Calculated properties

[r2SCAN+rVV10 with HSE06 band edges] Ag2SO4(001)/MoSe2(0001) heterojunction: VBO (film − the substrate) = -1.24 eV, CBO (film − the substrate) = 0.521 eV
[r2SCAN+rVV10] K(110) on VN(110) (rock salt structure): ideal work of separation (W_sep) = 1.23 J m⁻², work of adhesion (capped at twice the metal surface energy) = 0.265 J m⁻², Young–Dupré contact angle = 0 degrees, separation between the metal and substrate slabs = 2.25 Å
[r2SCAN] a-Al0.7Ta0.3O1.8/GaN interface (remark: a learned potential made the glass): insulator density = 4.62 g cm⁻³, optical permittivity of the dielectric = 3.04
[r2SCAN+rVV10 with HSE06 band edges] AlB2-type YSi2(10-11) contact to MgAs4(100) (remark: this method failed a lab check: a barrier's change between two metals on one substrate): n-SBH = 0.989 eV, p-SBH = 0.414 eV
[r2SCAN+rVV10] Sb2Te2Se/PbI2 van der Waals heterostructure: interlayer adhesion energy = 10.7 meV Å⁻², separation between the two sheets = 3.75 Å, interfacial dipole shift = 0.0448 eV
[r2SCAN+rVV10 with HSE06 band edges] MgF2(100)/monoclinic Ga2O3(100) heterojunction: VBO (film − the substrate) = -2.49 eV, CBO (film − the substrate) = 2.98 eV
[r2SCAN+rVV10 with HSE06 band edges] TiAl(101) contact to hexagonal MoTe2(0001) (remark: this method failed a lab check: a barrier's change between two metals on one substrate): n-SBH = 0.343 eV, p-SBH = 0.865 eV
[r2SCAN+rVV10] Mo3Ge(100)/cubic C(100) (remark: this method failed a lab check: work of separation): separation work = 4.37 J m⁻²
[r2SCAN+rVV10] Ti3B4(001)/Na2Te(111) (remark: this method failed a lab check: work of separation): separation work = 0.423 J m⁻²
[r2SCAN+rVV10] Sn(110)/TbZn(110): separation work = 2.02 J m⁻², minimum distance across the interface d_min = 2.75 Å, contact potential difference Φ(film) − Φ(substrate) = 0.864 eV
[r2SCAN+rVV10] F-43m VFeSb(110) on Pca21 ZrO2(110): separation work = 1.71 J m⁻², minimum distance across the interface d_min = 1.73 Å, interface dipole (ID) = 1.34 eV
[r2SCAN] In3Co [P4_2/mnm, tetragonal]: volume = 20 Å3/atom [expt.: volume = 20.70 Å³/atom (diffraction)]